Q: What does GGA-PBE give for O5 Ti1 W1 [Amm2]?
A: The unit-cell parameter a is 3.780 Å, the lattice constant b is 3.814 Å, the unit-cell parameter c is 12.84 Å, the mass density is 5.591 g cm⁻³ and the avg. NN distance rNN is 1.890 Å.

Task: estimate the GGA-PBEsol result for 312 MAX phase Ti₃C₂Ge ((0001) plane strained biaxially by +1.5%).
Answer: unit-cell parameter a 3.109 Å, unit-cell parameter c 17.57 Å, mass density 5.423 g cm⁻³, avg. NN distance rNN 2.214 Å, shortest C nearest-neighbour distance 2.088 Å and maximum distance from C to its first-shell neighbors 2.194 Å
Experiment gives unstrained Ti3C2Ge (P63/mmc) a = 3.084, c = 17.8 Å (powder, energy-dispersive XRD) and a density of 5.55 g/cm³.